Simulation summary

Compound & Space group & System & observed & Functional & Remark & Result \\
\hline
GeSi$_2$N$_4$ & Pm & V$_{\mathrm{N}}$ (q = 0) (site 5 of 8), 28-atom cell, from the pure elements & - & PBE & doubtful: it includes the strain energy of another functional's geometry & defect formation energy 4.1 eV \\
VWNbTaO$_8$ & Pm & - & - & LDA & - & formation energy from the elements -2.7 eV/atom \\
Janus SnSSe & P3m1 & - & - & r2SCAN+D3(BJ) & - & calculated direct band gap 1.653 eV \\
orthorhombic IrSi & - & (001) facet, 9.4 Å film & - & LDA & doubtful: it includes the strain energy of another functional's geometry & surface formation energy 2.8 J/m² \\
GaP & - & (110) slab, about 8 Å thick, with Sb for the outermost P & - & PBEsol & - & electron affinity (EA) 4.0 eV \\
cubic Mg$_2$Si & - & - & volume 21.22 Å³/atom (diffraction) & PET-OMat-S (machine-learned potential) & - & volume per atom 22 A^3/atom \\
Pb$_2$Hf$_2$Sr$_2$As & Cc & - & - & PBE & - & average DOS within approximately ±0.4 eV of the Fermi level 0.650 states/eV per atom \\
BiSbTe$_3$ & P2/m & two-dimensional (2D) nanosheet, 1 layer & - & PBE+D3 & - & ionization potential (IP) 5.1 eV \\
V2CSi & R-3m & (11-20) surface, 5.7 Å film & - & PBE & - & vacuum work function 3.9 eV \\
IrCuAl2 & Cmme & - & a = 5.065 Å (X-ray powder diffraction, on the paper's own axes) & r2SCAN & - & cell parameter a 5.069 angstrom; b 8.055 angstrom; unit-cell parameter c 5.206 angstrom \\
Bi$_2$Se & P$\bar{3}$m1 & (10$\bar{1}$0) facet, 7.2 Å film & - & r2SCAN+D3(BJ)-ATM & - & vacuum work function 3.9 eV \\
AgTi$_2$ & I4/mmm & (001) facet, 12.1 Å film & - & WC & - & vacuum work function 3.5 eV \\